Computed values

| compound | experiment | theory | bulk modulus [GPa] |
|---|---|---|---|
| calcite-type ScBO$_{3}$ | bulk modulus = 166 GPa (synchrotron powder XRD in a diamond anvil cell at room temperature) | r2SCAN+U | 176 |